Calculated properties

Ca2PtSe in P4/mmm, on the lattice of Ba2PtSe
functional: LDA
calculated band gap: 0.77 eV

CdGe2I6 in C2/m
functional: r²SCAN+rVV10
calculated band gap: 2.28 eV

Ga2Al5N7 in R3m
functional: r²SCAN
calculated band gap: 3.31 eV

As₃Ga₂In in C2/m, at the lattice parameters of InGa₂P₃
functional: HISS
calculated band gap: 0.84 eV

SrHOBr in P3m1
functional: DSH
calculated band gap: 7.23 eV

AgCs₂F₆Ga in P3̄m1
functional: ωB97X
calculated band gap: 10.04 eV

BaCaSe₄Sr₂ in P2/m, -3% [100] uniaxial strain
functional: DD-RSH-CAM
calculated band gap: 3.47 eV

Ga₂GeN₄Zn in Pm, at the lattice parameters of ZnAl₂GeN₄
functional: PBEsol
calculated band gap: 1.12 eV
experimental value: unstrained Ga2GeN4Zn (alloy, P63mc): band gap = 3.02 eV